crystal	space group	method	volume [Å³/atom]	expt.
SnZn5Ca6	Immm	r2SCAN meta-GGA	25.1	-
YNbO4 (yttrium niobate)	P2/c	DFT (PBEsol)	12.0	YNbO4 (C2/c): volume 12.22 Å³/atom (diffraction)
RaSb2O6	P-31m	r2SCAN meta-GGA	16.4	-
Pt2HfS6	R-3	r2SCAN+D3(BJ)	20.4	-
Pb2Si4CGe5	R3	PET-OMat-S (machine-learned potential)	21.5	-
ordered Sc2S2.5Se0.5	C2/m	SevenNet-0 (machine-learned potential)	22.6	-
SnGa2I6	R3	r2SCAN+D3(BJ)	40.6	-
Zr2ScIr6Co3	C2/m	PET-OMat-S (machine-learned potential)	14.7	-